{"compound": "WMo2Se6", "space_group": "P-6m2", "system": "under biaxial strain of -1.5% in the (0001) plane", "method": "r²SCAN+D3(BJ)", "cell volume per atom [Å^3/atom]": 20.6}
{"compound": "CaRuC", "space_group": "P4/nmm", "system": "pressurized to 1.5 GPa", "method": "DFT (PBEsol)", "DOS within ~0.2 eV of E_F [states/eV per atom]": 0.467}
{"compound": "AlB2", "space_group": "P6/mmm", "system": "+2% uniaxial strain along [11-20]", "method": "r2SCAN meta-GGA", "DOS within ~0.2 eV of E_F [states/eV per atom]": 0.116, "E(ε) − E(0) [meV per atom]": 5.998, "longitudinal stress in uniaxial tension (+) or compression (−) [GPa]": 11.21}
{"compound": "kotulskite (PdTe)", "method": "rSCAN", "cell volume per atom [Å^3/atom]": 21.8, "experiment": "volume 21.17 Å³/atom (diffraction)"}
{"compound": "Fe3Pb", "space_group": "P63/mmc", "method": "PBEsol+DMFT", "calculated band-gap energy [eV]": 0.00}
{"compound": "cinnabar (HgS)", "space_group": "P3221", "system": "-0.75% biaxial strain in the (11-20) plane", "method": "HSE06+D3", "cell volume per atom [Å^3/atom]": 25.1, "experiment": "unstrained HgS (P3221): volume 23.55 Å³/atom (diffraction)"}
{"compound": "RuAgP", "space_group": "F-43m", "method": "r2SCAN meta-GGA", "volumetric mass density [g/cm^3]": 8.618, "mean NN distance [angstrom]": 2.467, "lattice constant a [angstrom]": 5.697, "average distance from the Ag site to its 4 nearest neighbors [angstrom]": 2.467}
{"compound": "SrMgGa4", "space_group": "P-6m2", "method": "HSE06 hybrid DFT", "remark": "doubtful: it includes the strain energy of another functional's geometry", "E_f [eV/atom]": -0.34}
{"compound": "PdAl3Bi3", "space_group": "I4mm", "method": "HSE06 hybrid DFT", "cell volume per atom [Å^3/atom]": 22.5}
{"compound": "Mn2NiSn", "space_group": "P4/mmm", "method": "HSE06 hybrid DFT", "calculated band-gap energy [eV]": 0.00}
{"compound": "Kr", "space_group": "Im-3m", "method": "DD-RSH-CAM", "calculated band-gap energy [eV]": 12.57, "experiment": "Kr (solid, Fm-3m): band gap 11.6 eV (single crystal)"}
{"compound": "Rb3CrTe4", "space_group": "I-43m", "method": "r2SCAN meta-GGA", "DOS within ~0.2 eV of E_F [states/eV per atom]": 0.586, "electron spin polarization in an energy window around E_F [%]": 98.77, "maximum local spin moment [μB]": 1.947}
{"compound": "FeCoAl2", "space_group": "I41/amd", "method": "DFT (PBEsol)", "DOS within ~0.4 eV of E_F [states/eV per atom]": 0.775, "electron spin polarization in an energy window around E_F [%]": -37.17, "isotropic shear modulus μ (Hill approximation) [GPa]": 117.7, "aggregate Young's modulus Y (VRH) [GPa]": 293.3, "highest phonon frequency at q = 0 for the cell used in the calculation [1/cm]": 407.9, "maximum local spin moment [μB]": 0.527}
{"compound": "Zr4N3", "space_group": "C2/m", "method": "WC", "DOS within ~0.2 eV of E_F [states/eV per atom]": 0.378}
{"compound": "ScAg5As", "space_group": "P4/mmm", "system": "using the ScPd5As cell parameters", "method": "r²SCAN+rVV10", "DOS within ~0.2 eV of E_F [states/eV per atom]": 0.476}
{"compound": "MgCoCuZn", "space_group": "Pmmm", "method": "optPBE-vdW", "E_f [eV/atom]": -0.03}
{"compound": "Sr2HfTiO6", "space_group": "Fm-3m", "system": "at 10 GPa", "method": "LAK", "electron effective mass m* [mₑ]": 0.65}
{"compound": "BaZnO2", "space_group": "P4/nmm", "method": "r2SCAN meta-GGA", "cell volume per atom [Å^3/atom]": 15.1, "experiment": "BaZnO2 (P3121): volume 16.84 Å³/atom (diffraction)"}
{"compound": "Ti6NbAl5", "space_group": "P2/m", "system": "+3% [100]/[010] shear strain", "method": "r2SCAN meta-GGA", "DOS within ~0.4 eV of E_F [states/eV per atom]": 0.773, "E(ε) − E(0) [meV per atom]": 4.316, "shearing stress [GPa]": 2.816}
{"compound": "InGa3N3Sb", "space_group": "Cm", "system": "using the InAl3N3Sb cell parameters", "method": "r2SCAN meta-GGA", "mean NN distance [angstrom]": 2.057, "average distance from the Ga site to its 3 nearest neighbors [angstrom]": 1.905}
{"compound": "LaAgInGa2", "space_group": "Imm2", "method": "PET-OMat-S (machine-learned potential)", "cell volume per atom [Å^3/atom]": 22.8}
{"compound": "Sn3Si3C4Ge2", "space_group": "Cm", "system": "-1.6% biaxial strain in the (001) plane", "method": "DFT (PBEsol)", "calculated band-gap energy [eV]": 0.00}
{"compound": "BaSrCa4P2As2", "space_group": "I4mm", "system": "using the BaSrCa4P2Sb2 cell parameters", "method": "HSE06 hybrid DFT", "calculated smallest direct gap [eV]": 2.119}
{"compound": "MgHg2Zn2Se5", "space_group": "R3m", "system": "on the lattice of CdHg2Zn2Se5", "method": "DFT (PBEsol)", "elastic modulus C44 [GPa]": 15.18, "VRH Poisson's ratio": 0.343, "isotropic aggregate V_P [km s⁻¹]": 3.492, "aggregate shear-wave velocity V_S [km s⁻¹]": 1.709, "Debye temperature from elastic constants [K]": 192.8}
{"compound": "CuZnO2", "space_group": "I41/amd", "method": "SevenNet-l3i5 (machine-learned potential)", "lowest q = 0 optical phonon frequency ν_opt (minus sign if imaginary) [1/cm]": 119.4}
{"compound": "PbGeAl2F10", "space_group": "C2", "system": "on the lattice of PbGeGa2F10", "method": "DFT (PBEsol)", "electron effective mass m* [mₑ]": 0.80}
{"compound": "fcc Ar", "space_group": "Fm-3m", "method": "DFT-LDA", "cell volume per atom [Å^3/atom]": 30.1}
{"compound": "Mg2SnSiN4", "space_group": "I-42m", "system": "uniaxial ε_[001] = +1%, ε_⊥ = 0", "method": "HSE06 hybrid DFT", "calculated band-gap energy [eV]": 2.67}
{"compound": "NaAlS2", "space_group": "I-42d", "system": "using the AgAlS2 cell parameters", "method": "DFT-LDA", "calculated smallest direct gap [eV]": 3.911}
{"compound": "Au6In2Ag", "space_group": "C2/m", "method": "DFT (PBEsol)", "lattice constant a [angstrom]": 5.060, "cell parameter along the b axis [angstrom]": 14.81, "lattice parameter c [angstrom]": 4.934, "volumetric mass density [g/cm^3]": 15.58, "mean NN distance [angstrom]": 2.833, "conventional unit cell angle β [deg]": 118.9}
{"compound": "Cs2InBiI6", "space_group": "Fm-3m", "system": "under biaxial strain of -3% in the (111) plane", "method": "HSE06 hybrid DFT", "cell volume per atom [Å^3/atom]": 50.4}
{"compound": "Sr2CaTl2As4", "space_group": "C2/m", "method": "DFT (PBEsol)", "cell volume per atom [Å^3/atom]": 26.7}